First-principles data

Compound  Symmetry  System  Method  Remark  Result  measured
Pb₂SSe  C2/m  (001) plane strained biaxially by -3%, remaining dimensions unchanged  HSE12s  -  calculated smallest valence-to-conduction band gap at the same k-point 0.432 eV; E_strained − E_unstrained 23.64 meV atom⁻¹; ⟨σ_∥⟩ (tension positive) -4.898 GPa  unstrained PbS0.5Se0.5 (alloy, Fm-3m): band gap = 0.33 eV (300 K)
SrCaMg4Ga2Sn2  Amm2  -  PBEsol  -  density of states within about 0.2 eV of the Fermi energy 0.289 states/eV per atom  -
PdV  Pm3̄m  -  PET-OMat-S (machine-learned potential)  doubtful: the cell is unstable against strain in DFT  second-order elastic constant C11 138.2 GPa; second-order elastic constant C12 183.1 GPa; second-order elastic constant C44 84.28 GPa  -
Sr₂Ni₃P₄  P4̄m2  -  PET-OMat-S (machine-learned potential)  -  atomic volume 16.8 Å³ per atom  -